Calculated properties

K2NiF4-type Ca2SiO4 (I4/mmm), +2.4% uniaxial strain along [110] by GGA-PBEsol (remark: without LO-TO splitting) -> top zone-centre optical mode 706 cm^-1
Ba3TiS4O (R3m) by HSE (remark: without LO-TO splitting) -> top zone-centre optical mode 800 cm^-1
In4Ga2Sb3As3 (P3m1) by GGA-PBEsol (remark: without LO-TO splitting) -> top zone-centre optical mode 219 cm^-1
RhPt2Sn (P4/mmm), +2.4% uniaxial strain parallel to [110] by r²SCAN (remark: without LO-TO splitting) -> top zone-centre optical mode 198 cm^-1
MgScAgNi (F-43m), at the lattice parameters of MgScPdNi by SOGGA (remark: without LO-TO splitting) -> top zone-centre optical mode 301 cm^-1
ZrSn2Se6 (C2/m) by r2SCAN+D3(BJ) (remark: without LO-TO splitting) -> top zone-centre optical mode 253 cm^-1
zinc-blende mercury sulfide, ε = +1% along [001], all other strain components zero by BLYP (remark: without LO-TO splitting) -> top zone-centre optical mode 132 cm^-1 [measured: HgS (F-43m): highest zone-centre phonon 177 cm⁻¹ (film, optical spectra)]
Cs4AuCuAs2 (C2/m), ε = +1.5% along [100], all other strain components zero by r²SCAN (remark: without LO-TO splitting) -> top zone-centre optical mode 260 cm^-1
Al7P3As2Sb2 (R3m) by PET-OMat-S (machine-learned potential) (remark: without LO-TO splitting) -> top zone-centre optical mode 432 cm^-1
Mg3Ti2 (R-3m), at the lattice parameters of Mg3Hf2 by r²SCAN (remark: without LO-TO splitting) -> top zone-centre optical mode 281 cm^-1
CaMgIn (P4/nmm), under 2 GPa pressure by r²SCAN (remark: without LO-TO splitting) -> top zone-centre optical mode 253 cm^-1
FePt5 (Cmmm) by PET-OMat-S (machine-learned potential) (remark: without LO-TO splitting) -> top zone-centre optical mode 191 cm^-1